Relaxed structures from a DFT study of Co on Ti's site in Pb2ZrTiO6 (R3m)

They can include metastable forms and reference structures, such as a clean host or a free molecule. Learned potentials proposed many of the starting structures, and made any amorphous part.

A periodic cell (CoO78Pb26Ti12Zr13, charge +2, atomic moments summing to 2.8 μB), relaxed in r2SCAN with forces of up to 0.13 eV/Å left:
130
Lattice="11.4679 -3.3105 4.7477 8.6009 1.6552 -9.4954 2.867 8.2762 9.4954" pbc="T T T"
O 9.931 2.367 -7.58
Co 8.589 1.642 -6.367
O 7.235 0.796 -5.368
O 9.931 0.777 -5.379
O 8.614 3.094 -5.426
O 15.758 0.827 -5.293
O 12.858 0.854 -5.327
Pb 11.447 3.34 -4.777
Zr 11.464 0.016 -3.87
Zr 8.578 5.051 -3.852
Zr 17.205 0.005 -3.85
O 12.962 -0.851 -2.872
O 15.671 -0.877 -2.876
O 5.702 1.761 -2.874
O 11.429 1.768 -2.877
O 17.184 1.757 -2.876
O 7.088 4.06 -2.91
O 10.072 4.063 -2.907
O 12.775 4.103 -2.893
O 18.718 -0.926 -2.82
Pb 8.618 1.719 -2.463
Pb 14.34 1.661 -2.436
Pb 11.486 6.677 -2.432
Ti 14.327 -1.652 -1.498
Ti 5.72 3.316 -1.502
Ti 11.453 3.334 -1.503
Ti 17.186 3.317 -1.5
O 2.852 0.009 -0.569
O 8.595 0.017 -0.572
O 14.321 0.01 -0.578
O 18.641 2.415 -0.603
O 4.274 2.489 -0.56
O 7.149 2.495 -0.574
O 10.015 2.508 -0.577
O 12.885 2.499 -0.584
O 15.768 2.477 -0.571
O 11.447 5.004 -0.569
O 17.222 4.958 -0.563
O 10.035 7.495 -0.554
O 12.88 7.488 -0.554
Pb 5.732 0.014 -0.025
Pb 11.445 0.007 -0.028
Pb 17.178 0.013 -0.029
Pb 8.572 4.974 -0.026
Pb 14.326 4.983 -0.019
Zr 2.845 1.653 0.89
Zr 8.586 1.666 0.871
Zr 14.312 1.664 0.875
Zr 11.442 6.634 0.877
Zr 17.182 6.638 0.889
O 11.452 -1.552 1.878
O 4.37 0.776 1.876
O 7.068 0.787 1.883
O 10.101 0.778 1.88
O 12.805 0.777 1.884
O 15.847 0.782 1.857
O 2.848 3.403 1.871
O 8.586 3.425 1.869
O 14.318 3.424 1.866
O 20.061 3.413 1.896
O 7.222 5.732 1.876
O 15.674 5.733 1.875
O 9.932 5.763 1.879
O 12.966 5.767 1.875
O 18.719 5.763 1.881
O 11.445 8.423 1.93
Pb 8.585 -1.624 2.322
Pb 14.331 -1.638 2.323
Pb 5.738 3.319 2.315
Pb 11.447 3.321 2.319
Pb 17.146 3.346 2.324
Pb 8.635 8.331 2.318
Pb 14.285 8.336 2.321
Ti 11.454 0.007 3.249
Ti 5.721 0.008 3.256
Ti 8.581 4.983 3.253
Ti 14.309 4.985 3.252
Ti 20.05 4.992 3.266
O 12.872 -0.851 4.196
O 10.029 -0.843 4.195
O 5.728 1.664 4.181
O 11.449 1.651 4.178
O 17.189 1.671 4.158
O 4.279 4.136 4.175
O 10.006 4.122 4.171
O 12.893 4.126 4.173
O 15.752 4.148 4.171
O 7.141 4.157 4.185
O 18.612 4.163 4.182
O 8.586 6.64 4.173
O 14.313 6.641 4.175
O 20.066 6.636 4.192
Pb 11.459 -3.277 4.677
Pb 8.597 1.67 4.713
Pb 14.313 1.657 4.712
Pb 5.738 6.62 4.716
Pb 17.2 6.632 4.718
Pb 11.458 6.787 4.674
Zr 5.724 3.318 5.63
Zr 17.183 3.322 5.632
Zr 11.451 3.361 5.612
Zr 8.586 8.286 5.625
O 7.243 2.435 6.633
O 9.958 2.403 6.618
O 12.929 2.384 6.622
O 15.644 2.437 6.618
O 5.703 5.073 6.632
O 11.453 5.067 6.65
O 17.16 5.08 6.621
O 4.375 7.4 6.626
O 7.083 7.41 6.617
O 10.103 7.399 6.619
O 12.801 7.409 6.614
Pb 11.468 0.162 7.001
Pb 8.617 4.989 7.071
Pb 14.315 4.99 7.06
Ti 14.327 1.659 7.993
Ti 5.726 6.629 8.002
Ti 11.458 6.651 7.983
O 12.879 0.751 8.9
O 14.291 3.303 8.923
O 7.161 5.792 8.921
O 10.03 5.795 8.928
O 12.888 5.796 8.923
O 15.757 5.794 8.919
O 18.645 5.813 8.916
Pb 11.458 3.427 9.455
Zr 14.328 4.978 10.373
O 12.804 4.099 11.374
O 8.604 6.729 11.384

A periodic cell (CoO78Pb26Ti12Zr13, charge +4, atomic moments summing to 2.8 μB), relaxed in r2SCAN:
130
Lattice="11.4679 -3.3105 4.7477 8.6009 1.6552 -9.4954 2.867 8.2762 9.4954" pbc="T T T"
O 10.047 2.17 -7.605
Co 8.728 1.665 -6.365
O 9.937 0.594 -5.441
O 9.286 3.234 -5.37
O 7.421 1.25 -5.322
O 15.622 0.738 -5.233
O 12.655 1.435 -5.238
Pb 11.473 3.311 -4.631
Zr 11.435 0.009 -3.901
Zr 17.209 0.008 -3.835
Zr 8.563 5.045 -3.846
O 10.292 4.326 -2.977
O 13.039 -0.691 -2.895
O 5.583 1.734 -2.866
O 11.157 1.812 -2.921
O 16.986 1.772 -2.876
O 12.918 3.83 -2.921
O 7.21 3.911 -2.864
O 15.768 -0.97 -2.839
O 18.958 -0.544 -2.747
Pb 14.367 1.604 -2.493
Pb 8.527 1.667 -2.512
Pb 11.467 6.672 -2.488
Ti 14.336 -1.652 -1.494
Ti 5.712 3.324 -1.498
Ti 17.187 3.29 -1.479
Ti 11.455 3.33 -1.441
O 18.535 2.186 -0.58
O 4.179 2.631 -0.561
O 9.921 2.665 -0.575
O 11.595 4.991 -0.551
O 3.003 -0.023 -0.539
O 8.742 0.003 -0.547
O 14.463 -0.009 -0.54
O 7.035 2.345 -0.529
O 12.771 2.367 -0.534
O 15.699 2.614 -0.54
O 17.387 4.924 -0.533
O 9.935 7.386 -0.508
O 12.809 7.611 -0.526
Pb 11.446 0.007 -0.058
Pb 5.726 0.076 -0.057
Pb 17.129 -0.01 -0.043
Pb 8.555 5.005 -0.043
Pb 14.339 4.992 -0.041
Zr 2.841 1.634 0.838
Zr 8.6 1.684 0.868
Zr 14.32 1.675 0.88
Zr 11.429 6.649 0.896
Zr 17.173 6.682 0.922
O 11.262 -1.539 1.86
O 7.16 0.642 1.893
O 12.905 0.637 1.906
O 15.935 0.914 1.869
O 4.481 1.042 1.856
O 10.196 0.959 1.884
O 8.403 3.44 1.912
O 14.142 3.414 1.921
O 19.905 3.414 1.922
O 10.015 5.633 1.911
O 15.758 5.583 1.877
O 13.054 5.939 1.902
O 18.756 5.902 1.924
O 7.339 5.97 1.88
O 11.262 8.45 1.924
Pb 5.721 3.262 2.239
Pb 8.473 8.148 2.227
Pb 14.245 8.259 2.224
Pb 8.624 -1.658 2.299
Pb 14.282 -1.617 2.255
Pb 11.481 3.326 2.297
Pb 17.163 3.387 2.313
Ti 11.453 0.007 3.242
Ti 5.776 0.066 3.246
Ti 8.58 4.952 3.269
Ti 14.318 4.989 3.258
Ti 20.046 4.992 3.28
O 12.78 -1.003 4.152
O 9.934 -0.675 4.193
O 17.331 1.644 4.211
O 6.046 1.711 4.163
O 11.654 1.657 4.201
O 3.91 3.571 4.178
O 9.908 4.029 4.238
O 15.669 4.041 4.227
O 12.816 4.323 4.21
O 18.544 4.279 4.216
O 7.006 4.378 4.196
O 20.204 6.642 4.249
O 8.785 6.691 4.168
O 14.542 6.685 4.167
Pb 14.246 1.624 4.635
Pb 11.427 6.646 4.648
Pb 8.633 1.6 4.67
Pb 5.668 6.628 4.683
Pb 17.23 6.56 4.696
Zr 5.778 3.283 5.618
Zr 11.464 3.333 5.642
Zr 17.117 3.275 5.652
Zr 8.517 8.226 5.667
O 13.896 0.089 6.548
O 5.461 5.052 6.579
O 17.083 5.063 6.636
O 12.909 7.271 6.623
O 10.195 7.564 6.619
O 10.122 2.198 6.683
O 15.783 2.174 6.743
O 7.355 2.616 6.664
O 13.108 2.657 6.652
O 11.293 5.064 6.654
O 7.146 7.238 6.651
O 4.44 7.571 6.669
Pb 14.262 5.082 7.015
Pb 11.474 -0.012 7.078
Pb 8.594 4.936 7.081
Ti 14.229 1.679 7.964
Ti 5.696 6.624 8.011
Ti 11.432 6.652 7.995
O 12.663 1.023 8.856
O 7.062 5.626 8.926
O 12.831 5.659 8.908
O 18.621 5.717 8.926
O 15.713 5.893 8.928
O 9.968 5.926 8.972
O 14.505 3.164 9.053
Pb 11.414 3.416 9.431
Zr 14.315 4.973 10.376
O 12.862 4.015 11.415
O 8.364 6.743 11.482
Pb 14.308 4.94 14.126

A periodic cell (CoO36Pb12Ti5Zr6, charge +4, net moment 3 μB), relaxed in HSE06 with forces of up to 0.20 eV/Å left:
60
Lattice="5.7339 -6.621 -4.7477 -2.867 8.2762 -4.7477 5.7339 6.621 4.7477" pbc="T T T"
O 4.426 2.014 -7.671
O 1.752 2.644 -7.502
Co 3.06 1.653 -6.45
O 4.175 0.56 -5.487
O 3.616 3.17 -5.462
O 5.997 -1.555 -5.362
O 1.673 1.235 -5.292
O 1.263 5.611 -5.262
O 4.079 5.998 -5.299
O 6.745 5.26 -5.209
Pb 0.03 3.295 -4.751
Pb 5.723 3.314 -4.609
Zr 8.647 4.989 -3.872
Zr 5.688 -0.016 -3.826
Zr 2.793 5.091 -3.824
O 4.543 4.329 -3.002
O 4.25 -0.982 -2.861
O 5.46 1.812 -2.921
O 7.204 3.833 -2.922
O 1.506 3.855 -2.929
O -1.201 4.333 -2.893
O 8.336 6.751 -2.863
O 4.322 8.876 -2.854
O 1.673 9.285 -2.909
O 7.277 -0.702 -2.836
O 2.451 6.685 -2.684
Pb 2.768 1.604 -2.57
Pb 5.797 -3.327 -2.468
Pb 5.785 6.591 -2.508
Pb 8.545 1.691 -2.438
Pb 0.016 6.662 -2.321
Ti 2.866 -1.66 -1.469
Ti 0.01 3.25 -1.502
Ti 2.945 8.408 -1.476
Ti 8.495 -1.686 -1.437
Ti 5.73 3.32 -1.435
O 2.949 -0.012 -0.593
O 4.251 2.646 -0.552
O 5.873 4.995 -0.587
O 3.178 9.993 -0.565
O 4.117 12.643 -0.577
O 7.069 2.339 -0.542
O 1.344 2.412 -0.543
O 10.001 2.607 -0.544
O 4.168 7.39 -0.512
O 1.126 8.094 -0.519
O 8.746 -0.142 -0.442
Pb 0.107 -0.016 -0.146
Pb 5.811 0.134 -0.081
Pb 2.743 4.831 -0.049
Pb 8.541 4.927 -0.013
Zr 2.95 1.637 0.844
Zr 8.72 1.62 0.947
Zr 5.553 6.541 0.955
O 2.567 3.356 1.846
O 7.267 5.899 1.806
O 8.419 3.361 1.905
O 5.567 8.365 1.904
O 4.29 5.537 2.046
Pb 5.808 3.287 2.243

A periodic cell (CoO36Pb12Ti5Zr6, charge +3), relaxed in HSE06 with forces of up to 0.16 eV/Å left:
60
Lattice="5.7339 -6.621 -4.7477 -2.867 8.2762 -4.7477 5.7339 6.621 4.7477" pbc="T T T"
O 4.301 2.233 -7.651
O 1.621 2.549 -7.509
Co 2.953 1.723 -6.373
O 3.377 3.319 -5.43
O 7.193 5.852 -5.404
O 5.805 -1.603 -5.333
O 4.336 0.956 -5.273
O 1.378 5.696 -5.275
O 1.454 1.125 -5.217
O 4.277 5.998 -5.187
Pb 5.327 2.861 -4.548
Zr 8.476 4.901 -3.992
Zr 5.709 -0.161 -3.822
Zr 2.838 5.041 -3.794
O 6.877 3.765 -3.377
O 4.637 8.524 -2.969
O 4.187 -0.993 -2.87
O 4.283 3.957 -2.894
O 1.283 4.058 -2.895
O 1.724 9.159 -2.889
O 7.256 -0.866 -2.843
O 8.088 6.68 -2.77
O 5.501 1.624 -2.715
O 2.645 6.672 -2.725
Pb 5.985 -3.386 -2.46
Pb 2.795 1.487 -2.486
Pb 8.619 1.695 -2.454
Pb -0.032 6.484 -2.482
Pb 6.01 7.115 -2.132
Ti 2.907 -1.723 -1.467
Ti 8.62 -1.624 -1.458
Ti 0.063 3.28 -1.472
Ti 5.662 3.305 -1.489
Ti 2.761 8.3 -1.446
O 5.9 5.206 -0.945
O 8.724 0.072 -0.664
O 3.093 10.003 -0.716
O 2.948 0.022 -0.605
O 7.152 2.584 -0.592
O 4.296 7.477 -0.566
O 1.416 2.478 -0.531
O 10.049 2.6 -0.486
O 4.342 2.73 -0.401
O 1.328 7.816 -0.407
O 4.263 12.573 -0.444
Pb 0.11 -0.061 -0.09
Pb 5.947 -0.1 -0.078
Pb 2.873 4.853 -0.034
Pb 8.526 4.984 -0.047
Pb 5.65 10.018 -0.037
Zr 8.775 1.727 0.848
Zr 2.946 1.564 0.904
Zr 5.686 6.69 0.915
O 4.248 5.619 1.771
O 7.219 5.798 1.848
O 2.715 3.316 1.938
O 4.224 10.798 1.898
O 8.41 3.35 1.954
O 5.595 8.361 1.993
Pb 5.726 3.393 2.226

A periodic cell (CoO36Pb12Ti5Zr6, charge +2, net moment 3 μB), relaxed in HSE06:
60
Lattice="5.7339 -6.621 -4.7477 -2.867 8.2762 -4.7477 5.7339 6.621 4.7477" pbc="T T T"
O 4.212 2.307 -7.545
Co 2.855 1.517 -6.423
O 4.155 0.603 -5.383
O 2.858 2.898 -5.372
O 5.752 -1.695 -5.304
O 1.427 5.711 -5.341
O 4.3 5.7 -5.317
O 7.136 5.779 -5.291
Pb 5.726 3.408 -4.745
Pb 2.89 -1.316 -4.636
Zr 5.825 0.07 -3.885
Zr 8.59 4.952 -3.867
Zr 2.852 5.12 -3.828
O 4.281 -0.912 -2.881
O 5.681 1.758 -2.878
O 1.381 4.043 -2.896
O 4.304 4.039 -2.911
O 8.595 6.727 -2.864
O 1.541 9.104 -2.856
O 4.241 9.101 -2.866
O 7.176 -0.944 -2.839
O 7.063 4.098 -2.848
O 2.865 6.755 -2.822
O 7.258 8.962 -2.816
Pb 5.74 -2.989 -2.521
Pb 5.754 6.73 -2.452
Pb 8.703 1.693 -2.404
Pb 2.951 1.854 -2.433
Pb -0.067 6.637 -2.441
Ti 8.618 -1.66 -1.451
Ti 0.031 3.331 -1.482
Ti 5.78 3.339 -1.476
Ti 2.869 8.308 -1.476
Ti 2.857 -1.626 -1.435
O 7.272 7.248 -0.666
O 1.418 2.445 -0.554
O 7.127 2.431 -0.551
O 10.075 2.403 -0.584
O 4.278 2.467 -0.556
O 1.418 7.495 -0.566
O 4.322 7.49 -0.577
O 4.314 12.414 -0.564
O 2.875 -0.052 -0.509
O 8.596 -0.034 -0.544
O 5.665 4.925 -0.544
O 2.88 9.949 -0.541
Pb 0.012 0.061 -0.071
Pb 5.767 0.209 -0.038
Pb 2.938 4.897 -0.008
Pb 5.704 9.974 0
Zr 2.842 1.631 0.925
Zr 8.651 1.692 0.89
Zr 5.689 6.634 0.879
O 8.596 3.468 1.794
O 5.686 8.378 1.835
O 2.868 3.4 1.868
O 4.203 5.767 1.898
O 7.271 5.783 1.868
O 4.378 10.729 1.89
Pb 5.765 3.293 2.306

A periodic cell (CoO36Pb12Ti5Zr6, charge +1, net moment 2 μB), relaxed in HSE06 with forces of up to 0.13 eV/Å left:
60
Lattice="5.7339 -6.621 -4.7477 -2.867 8.2762 -4.7477 5.7339 6.621 4.7477" pbc="T T T"
O 4.103 2.493 -7.575
Pb 2.888 4.865 -7.177
Co 2.777 1.695 -6.405
O 3.987 0.991 -5.417
O 2.696 3.293 -5.381
O 5.704 -1.612 -5.317
O 1.409 5.819 -5.321
O 4.323 5.758 -5.303
O 7.168 5.795 -5.303
Pb 0.169 3.247 -4.829
Pb 2.935 -1.678 -4.708
Pb 5.849 3.301 -4.74
Zr 2.921 4.943 -3.889
Zr 5.874 -0.064 -3.815
Zr 8.66 4.983 -3.833
O 4.207 -0.805 -2.901
O 5.684 1.736 -2.896
O 4.343 4.037 -2.851
O 7.063 4.096 -2.887
O 1.303 4.157 -2.888
O 2.752 6.678 -2.868
O 1.485 9.048 -2.88
O 4.204 9.037 -2.851
O 7.298 -0.874 -2.817
O 8.471 6.783 -2.843
O 7.239 9.055 -2.817
Pb 0.261 6.516 -2.502
Pb 3.015 1.633 -2.443
Pb 8.757 1.703 -2.433
Pb 5.844 6.637 -2.448
Ti 8.621 -1.665 -1.456
Ti 2.879 -1.649 -1.476
Ti 0.034 3.317 -1.484
Ti 5.763 3.302 -1.487
Ti 2.889 8.296 -1.456
O 2.842 0.002 -0.558
O 1.421 2.52 -0.553
O 7.166 2.468 -0.555
O 5.716 4.952 -0.579
O 1.357 7.491 -0.576
O 7.093 7.557 -0.642
O 8.66 -0.021 -0.537
O 4.309 2.474 -0.544
O 10.057 2.479 -0.541
O 4.227 7.443 -0.539
O 2.802 9.936 -0.538
O 4.282 12.461 -0.549
Pb 5.701 0.023 0.017
Pb 3.021 4.891 -0.021
Zr 2.831 1.636 0.903
Zr 8.581 1.642 0.868
Zr 5.774 6.632 0.87
O 2.893 3.4 1.877
O 8.617 3.412 1.855
O 4.277 5.734 1.881
O 7.255 5.741 1.859
O 5.714 8.381 1.884
O 4.319 10.699 1.952
Pb 5.718 3.348 2.339
Pb 5.741 6.602 4.675

A periodic cell (CoO36Pb12Ti5Zr6, net moment 1 μB), relaxed in HSE06:
60
Lattice="5.7339 -6.621 -4.7477 -2.867 8.2762 -4.7477 5.7339 6.621 4.7477" pbc="T T T"
O 4.196 2.419 -7.567
Pb 2.888 4.858 -7.137
Co 2.869 1.645 -6.388
O 4.214 0.847 -5.374
O 2.87 3.23 -5.372
O 5.719 -1.642 -5.327
O 1.422 5.769 -5.32
O 4.319 5.759 -5.316
O 7.174 5.829 -5.308
Pb 2.875 -1.481 -4.785
Pb 5.621 3.249 -4.782
Pb 0.089 3.294 -4.769
Zr 5.758 -0.022 -3.851
Zr 8.597 4.931 -3.863
Zr 2.865 4.999 -3.85
O 4.195 -0.853 -2.88
O 7.252 -0.849 -2.86
O 5.709 1.747 -2.887
O 4.345 4.033 -2.876
O 1.371 4.053 -2.876
O 7.079 4.092 -2.851
O 2.867 6.71 -2.864
O 1.511 9.054 -2.876
O 4.228 9.057 -2.885
O 8.592 6.75 -2.849
O 7.267 9.031 -2.813
Pb 2.907 1.731 -2.452
Pb 8.625 1.638 -2.4
Pb -0.069 6.667 -2.406
Pb 5.82 6.699 -2.415
Ti 8.61 -1.674 -1.466
Ti 2.885 -1.647 -1.485
Ti 0.001 3.317 -1.482
Ti 5.758 3.327 -1.495
Ti 2.864 8.286 -1.471
O 2.84 -0.012 -0.552
O 8.618 -0.017 -0.564
O 1.413 2.491 -0.554
O 4.298 2.484 -0.555
O 7.148 2.453 -0.561
O 10.056 2.462 -0.561
O 5.721 4.962 -0.585
O 1.425 7.477 -0.566
O 4.296 7.47 -0.573
O 7.231 7.453 -0.605
O 2.876 9.944 -0.568
O 4.288 12.456 -0.562
Pb 5.76 0.048 0.015
Pb 2.897 4.952 0.007
Zr 2.874 1.651 0.874
Zr 8.62 1.69 0.889
Zr 5.74 6.638 0.873
O 2.851 3.408 1.87
O 8.585 3.392 1.906
O 4.235 5.749 1.864
O 7.233 5.731 1.864
O 5.717 8.374 1.872
O 4.377 10.726 1.89
Pb 5.8 3.353 2.333
Pb 5.755 6.588 4.694

A periodic cell (CoO36Pb12Ti5Zr6, charge -1), relaxed in HSE06:
60
Lattice="5.7339 -6.621 -4.7477 -2.867 8.2762 -4.7477 5.7339 6.621 4.7477" pbc="T T T"
O 4.215 2.429 -7.578
Pb 2.874 4.817 -7.122
Co 2.868 1.651 -6.393
O 5.733 -1.66 -5.32
O 4.283 0.824 -5.324
O 2.871 3.293 -5.329
O 1.416 5.788 -5.308
O 4.32 5.782 -5.312
O 7.176 5.829 -5.317
Pb 2.877 -1.406 -4.814
Pb 5.556 3.203 -4.803
Pb 0.147 3.263 -4.779
Zr 5.738 -0.019 -3.861
Zr 8.597 4.915 -3.867
Zr 2.869 4.989 -3.854
O 4.193 -0.849 -2.87
O 7.269 -0.84 -2.871
O 5.723 1.745 -2.888
O 1.373 4.048 -2.874
O 4.35 4.031 -2.875
O 2.87 6.719 -2.872
O 1.508 9.055 -2.883
O 4.229 9.059 -2.893
O 7.086 4.089 -2.843
O 8.596 6.715 -2.848
O 7.248 9.044 -2.831
Pb 8.606 1.637 -2.405
Pb 2.901 1.732 -2.435
Pb -0.115 6.692 -2.393
Pb 5.867 6.722 -2.413
Ti 2.882 -1.654 -1.489
Ti 8.604 -1.668 -1.472
Ti -0.008 3.321 -1.487
Ti 5.76 3.334 -1.501
Ti 2.867 8.275 -1.479
O 2.839 -0.009 -0.56
O 8.618 -0.01 -0.572
O 1.417 2.485 -0.566
O 4.303 2.478 -0.569
O 7.148 2.454 -0.572
O 10.054 2.46 -0.57
O 5.722 4.952 -0.58
O 7.193 7.433 -0.575
O 1.443 7.468 -0.565
O 4.287 7.464 -0.571
O 2.877 9.94 -0.585
O 4.284 12.456 -0.566
Pb 5.757 0.038 0.021
Pb 2.883 4.971 0.014
Pb 2.876 14.856 -0.016
Zr 2.866 1.653 0.868
Zr 8.62 1.705 0.884
Zr 5.747 6.639 0.865
O 2.851 3.407 1.87
O 8.591 3.389 1.924
O 4.234 5.74 1.858
O 7.234 5.729 1.863
O 5.723 8.373 1.867
O 4.378 10.72 1.897
Pb 5.787 3.355 2.339

A periodic cell (CoO36Pb12Ti5Zr6, charge -2, net moment 3 μB), relaxed in HSE06:
60
Lattice="5.7339 -6.621 -4.7477 -2.867 8.2762 -4.7477 5.7339 6.621 4.7477" pbc="T T T"
O 4.29 2.451 -7.679
Pb 3.028 4.826 -7.116
Co 2.841 1.672 -6.315
O 5.836 -1.679 -5.313
O 4.408 0.762 -5.273
O 3.062 3.432 -5.264
O 1.372 5.747 -5.258
O 7.143 5.764 -5.299
O 4.276 5.905 -5.313
Pb 5.483 3.121 -4.842
Pb 0.001 3.395 -4.745
Pb -2.807 8.268 -4.702
Zr 5.683 -0.068 -3.86
Zr 8.526 4.897 -3.91
Zr 2.887 4.996 -3.84
O 7.312 -0.807 -2.882
O 5.757 1.714 -2.901
O 1.454 3.993 -2.86
O 4.441 4.101 -2.865
O 8.693 6.64 -2.93
O 2.863 6.745 -2.854
O 4.319 8.97 -2.914
O 7.201 9.043 -2.939
O 1.584 9.116 -2.851
O 4.211 -0.934 -2.838
O 7.185 4 -2.761
Pb 8.359 1.633 -2.479
Pb -0.258 6.598 -2.459
Pb 2.767 1.734 -2.425
Pb 5.785 6.918 -2.431
Ti 2.917 -1.652 -1.48
Ti 8.63 -1.634 -1.476
Ti -0.032 3.306 -1.479
Ti 5.71 3.374 -1.503
Ti 2.821 8.258 -1.482
O 2.881 -0.019 -0.556
O 8.621 -0.005 -0.598
O 1.402 2.432 -0.594
O 7.093 2.365 -0.577
O 4.252 2.504 -0.616
O 10.023 2.553 -0.575
O 4.29 7.399 -0.574
O 3.007 9.913 -0.565
O 4.288 12.443 -0.586
O 5.77 4.86 -0.468
O 7.107 7.315 -0.512
O 1.512 7.49 -0.494
Pb 8.445 5.241 -0.084
Pb 5.838 0.018 0.004
Pb 2.828 4.987 -0.002
Zr 8.621 1.756 0.828
Zr 2.951 1.655 0.857
Zr 5.683 6.674 0.888
O 4.482 10.816 1.836
O 2.736 3.395 1.868
O 8.474 3.404 1.909
O 4.24 5.638 1.88
O 7.223 5.775 1.886
O 5.692 8.401 1.878
Pb 5.869 3.432 2.305

A periodic cell (CoO36Pb12Ti5Zr6, charge +3, net moment 4 μB), relaxed in HSE06 with forces of up to 0.11 eV/Å left:
60
Lattice="5.7339 -6.621 -4.7477 -2.867 8.2762 -4.7477 5.7339 6.621 4.7477" pbc="T T T"
O 4.232 2.246 -7.614
O 1.692 2.692 -7.646
Pb 2.928 5.01 -7.085
Co 2.813 1.775 -6.464
O 3.053 3.36 -5.497
O 5.858 -1.633 -5.354
O 3.951 0.867 -5.337
O 1.278 5.592 -5.272
O 4.178 5.919 -5.329
O 7.039 5.649 -5.248
Pb 5.828 3.339 -4.797
Pb 2.886 -1.692 -4.729
Pb 0.117 3.224 -4.65
Zr 8.601 5.051 -3.855
Zr 5.889 -0.029 -3.807
Zr 2.922 4.965 -3.849
O 4.455 -1.196 -2.856
O 1.671 -0.69 -2.947
O 1.442 3.927 -2.911
O 7.206 3.959 -2.856
O 4.481 4.201 -2.856
O 1.516 9.114 -2.862
O 7.389 -0.736 -2.833
O 5.581 1.703 -2.842
O 2.713 6.681 -2.847
O 8.376 6.793 -2.791
O 4.261 8.986 -2.827
Pb 2.8 1.569 -2.478
Pb 8.609 1.871 -2.496
Pb 5.745 6.592 -2.454
Pb 0.206 6.693 -2.485
Pb 2.893 11.475 -2.447
Ti 2.832 -1.723 -1.459
Ti 0.013 3.332 -1.459
Ti 5.707 3.289 -1.476
Ti 8.628 -1.613 -1.432
Ti 2.923 8.291 -1.439
O 7.091 7.922 -0.69
O 2.977 -0.029 -0.599
O 1.346 2.382 -0.565
O 9.975 2.619 -0.581
O 5.893 4.996 -0.577
O 1.352 7.555 -0.558
O 4.195 12.556 -0.574
O 8.736 -0.062 -0.459
O 7.104 2.386 -0.543
O 4.266 2.621 -0.483
O 4.237 7.361 -0.515
O 2.95 9.918 -0.538
Pb 5.725 0.031 -0.028
Pb 2.875 4.845 -0.036
Zr 2.833 1.61 0.878
Zr 8.577 1.657 0.868
Zr 5.661 6.534 0.926
O 4.463 10.732 1.776
O 2.55 3.357 1.879
O 8.38 3.424 1.857
O 4.32 5.53 1.947
O 5.66 8.324 1.87
Pb 5.733 6.685 4.642

A periodic cell (CoO36Pb12Ti5Zr6, charge -1, net moment 4 μB), relaxed in HSE06:
60
Lattice="5.7339 -6.621 -4.7477 -2.867 8.2762 -4.7477 5.7339 6.621 4.7477" pbc="T T T"
Pb 2.89 1.669 -9.454
O 4.278 2.386 -7.647
Co 2.867 1.747 -6.246
O 5.77 -1.699 -5.314
O 4.307 0.703 -5.291
O 2.878 3.308 -5.328
O 1.436 5.782 -5.313
O 4.309 5.767 -5.325
O 7.158 5.792 -5.315
Pb 2.844 -1.377 -4.837
Pb 0.012 3.344 -4.742
Pb 5.697 3.306 -4.732
Zr 5.727 -0.003 -3.871
Zr 8.594 4.941 -3.88
Zr 2.865 5.013 -3.852
O 4.218 -0.926 -2.87
O 7.227 -0.919 -2.872
O 5.744 1.73 -2.889
O 1.391 4.025 -2.883
O 4.347 4.019 -2.885
O 7.074 4.071 -2.871
O 2.881 6.72 -2.86
O 8.626 6.677 -2.883
O 1.531 9.05 -2.877
O 4.233 9.046 -2.903
O 7.178 8.982 -2.898
Pb 5.782 -3.229 -2.402
Pb 8.59 1.635 -2.408
Pb 2.868 1.798 -2.443
Pb -0.166 6.719 -2.423
Pb 5.852 6.83 -2.427
Ti 8.631 -1.66 -1.487
Ti 2.888 -1.628 -1.494
Ti -0.005 3.317 -1.477
Ti 5.742 3.348 -1.481
Ti 2.858 8.261 -1.483
O 2.873 -0.027 -0.569
O 8.568 -0.021 -0.601
O 7.138 2.446 -0.582
O 1.433 2.467 -0.586
O 4.301 2.46 -0.596
O 10.049 2.457 -0.573
O 4.298 7.462 -0.573
O 2.897 9.926 -0.586
O 4.31 12.411 -0.559
O 5.697 4.905 -0.532
O 7.161 7.323 -0.535
O 1.465 7.455 -0.544
Pb 5.78 0.053 0.002
Pb 2.855 4.971 0
Zr 2.904 1.66 0.869
Zr 8.609 1.733 0.868
Zr 5.725 6.635 0.885
O 2.843 3.402 1.857
O 8.545 3.371 1.945
O 4.183 5.746 1.871
O 7.224 5.715 1.887
O 5.704 8.369 1.868
O 4.397 10.719 1.877
Pb 5.865 3.35 2.323
